Simulation summary

Within r2SCAN+rVV10, monoclinic At2ICl (space group Pm) is found to have a mean atomic volume of 40.8 Å³ per atom.
tetragonal Cd2UF8 (space group I-42m) was studied in r2SCAN+U, where its mean atomic volume equals 14.7 Å³ per atom.
rhombohedral KScTe2 (space group R-3m) was studied in r2SCAN+rVV10, where its mean atomic volume equals 31.9 Å³ per atom.
Within r2SCAN meta-GGA, orthorhombic Ti2VH7 (space group Cmcm) is found to have a mean atomic volume of 6.3 Å³ per atom.
Within r2SCAN meta-GGA, hexagonal CaB2 (space group P6/mmm) (non-spin-polarized) is found to have a mean atomic volume of 12.2 Å³ per atom.
Within r2SCAN+rVV10, monoclinic Na2CrBr4 (space group C2/m) is found to have a mean atomic volume of 27.6 Å³ per atom.
CaCu2 (space group P6/mmm) was studied in r2SCAN meta-GGA, where its mean atomic volume equals 19.3 Å³ per atom.
Within r2SCAN meta-GGA, trigonal NiMnS2 (space group P-3m1) is found to have a mean atomic volume of 15.4 Å³ per atom.
Within r2SCANh, monoclinic PtSiS (space group P21) is found to have a mean atomic volume of 16.4 Å³ per atom.
tetragonal TlCuSe (space group P4/nmm) was studied in r2SCAN+rVV10, where its mean atomic volume equals 22.3 Å³ per atom.
Measurements on SrF2 (Fm-3m) find a volume of 15.54 Å³/atom (diffraction). cubic SrF2 was studied in DFT (PBE), where its mean atomic volume equals 16.8 Å³ per atom.
When RhSb (Pnma) is measured, the volume is 18.26 Å³/atom (diffraction). Within r2SCAN meta-GGA, MnP-type RhSb is found to have a mean atomic volume of 18.6 Å³ per atom.